hexagonal Ta2W3N5 (space group P-6m2) was studied in TPSS, where its D(E) averaged from about 0.2 eV below to about 0.2 eV above EF equals 0.352 states/eV per atom.
Within DFT-PBE, orthorhombic CdHg3S3Se (space group Amm2) (remark: without LO-TO splitting) is found to have a highest phonon wavenumber at q = 0 (without LO–TO splitting) of 260 cm^-1.
CsAuO (space group Cmcm) was studied in RPBE+D3, where its formation enthalpy equals -0.6 eV atom⁻¹.
Within DFT (r2SCAN), trigonal GaAlBi2 (space group P3m1) is found to have a cell length a of 4.484 Å, a unit-cell edge length c of 7.392 Å, a ρ of 6.641 g/cm³ and a mean NN distance of 2.751 Å.
Within PBE+U, GdCo12C6 (space group R-3m) is found to have a maximum site-projected spin moment of 6.910 μ_B.
HgIn2As2Br2 (space group C2) was studied in PW91, where its formation enthalpy equals -0.4 eV atom⁻¹.
hexagonal LaPd2Ga3 (space group P6/mmm) was studied in PET-OMat-S (machine-learned potential), where its V/N equals 19 A^3/atom. Measurements on it find a volume of 18.29 Å³/atom (diffraction).
rhombohedral Mg2HgZn2Te5 (space group R3m) (R3m order with 25% unlike pairs) was studied in DFT-PBE, where its V/N equals 33 A^3/atom.
orthorhombic RuNbO4 (space group Cmmm) was studied in DFT-PBEsol, where its D(E) averaged from about 0.2 eV below to about 0.2 eV above EF equals 0.685 states/eV per atom, its electron spin polarization in an energy window around EF equals -12.72 % and its maximum site-projected spin moment equals 0.123 μ_B.
Within DFT-PBE, zinc-blende gallium(III) phosphide is found to have a V/N of 21 A^3/atom. Experimentally, it has a volume of 20.24 Å³/atom (diffraction).
trigonal Ga2PAs (space group P3m1) (-3% biaxial strain in the (10-10) plane) was studied in GFN1-xTB (tight binding), where its minimum optical phonon frequency ω_min at the Γ point (imaginary modes negative) equals 51.28 cm^-1.
hexagonal MoSSe (space group P6_3mc) was studied in PBE+D3(BJ), where its V/N equals 18 A^3/atom.
trigonal nickel dibromide (NiBr2) (space group P-3m1) (started as octahedral (1T)) was studied in rev-vdW-DF2, where its ρ equals 5.232 g/cm³, its mean NN distance equals 2.533 Å, its cell length a equals 3.649 Å, its unit-cell edge length c equals 6.016 Å and its minimum distance from Ni to any other atom equals 2.533 Å. When NiBr2 (trigonal, R-3m) is measured, the density is 5.098 g/cm³.
Within DFT-PBE, tetragonal LiMg (space group P4/mmm) (on the lattice of LiBi) is found to have a D(E) averaged from about 0.2 eV below to about 0.2 eV above EF of 0.444 states/eV per atom, a Drude plasma energy ħω_p averaged over directions of 6.729 eV, a free-carrier plasma energy in the ab plane of 6.843 eV, a Drude plasma frequency for light polarized along c of 6.494 eV, a ρ × λ (directional average) of 10.81 10⁻¹⁶ Ω m² and a basal-plane resistivity scaling figure of merit (ρ0λ) of 10.47 10⁻¹⁶ Ω m².
orthorhombic InPbI3 (space group Cmcm) was studied in DFT-PBEsol, where its harmonic average of the effective mass of holes over crystal directions equals 0.995 m0.
trigonal Y2Bi2PCl (space group P3m1) was studied in optB88-vdW, where its D(E) averaged from about 0.4 eV below to about 0.4 eV above EF equals 0.668 states/eV per atom.